ordered In0.5Al0.5N (11-20) surface (R3m, #160), d_slab = 6.6 Å
functional: HSE06@PBE
calculated E_g (direct): 2.211 eV
experiment: In0.5Al0.5N (alloy, wurtzite, P63mc): optical gap = 2.56 eV (film, sputtered on sapphire, degenerate n-type 10^20-10^21 cm-3, Burstein-Moss shifted)

As2S3 (P-1, #2)
functional: PBE+D3(BJ)
hole effective mass (harmonic mean over directions): 1.201 m0

Bi2ScSbS3Te3 (Cm, #8)
functional: PET-OMat-S+D3(BJ) (machine-learned potential)
bulk elastic modulus: 28 GPa

TaMo (010) surface (Cmmm, #65), d_slab = 9.3 Å
functional: PBEsol
work function: 4.74 eV

RuPt2Al3 (P2/m)
functional: SCAN
calculated VBM–CBM gap: 0.00 eV

CoNiB2 (110) surface (Amm2, #38), d_slab = 5.2 Å
functional: PBEsol
work function: 5.40 eV

ZrPtGe (F-43m), Ir substituting for Pt, 1 in 8
functional: PBEsol
unit cell dimension a: 6.134 Å
⟨d_NN⟩ (dopant site, 8-fold coordination): 2.632 Å
relative variation of the volume per atom: 0.048 %

InGa2Sb3 (I-4m2)
functional: PET-MAD-S 1.6 (machine-learned potential)
lowest ω_opt(Γ) (< 0 if imaginary): 48.39 cm-1

Rh2CoNiTiAl3 (Amm2, #38)
functional: PBEsol
average distance from Ti to its 8 nearest neighbors: 2.554 Å

TaNbFe4Al2 (R-3m, #166)
functional: PBE
unit cell dimension a: 4.186 Å
unit-cell edge length c: 20.51 Å
mass per unit volume: 8.824 g/cm3
average distance from each atom to its closest neighbor: 2.563 Å
minimum atomic pair distance r_min: 2.563 Å

hexagonal GaTe, 2D form, 2L
functional: rev-vdW-DF2
average distance from each atom to its closest neighbor: 2.571 Å
thickness between the outermost atoms: 13.46 Å
average spacing between adjacent layers: 8.446 Å

zinc-blende ZnSe (110) surface (F-43m, #216), d_slab = 8.0 Å
functional: r2SCAN
IP: 5.99 eV
experiment: ionisation energy = 6.82 eV ((110) face)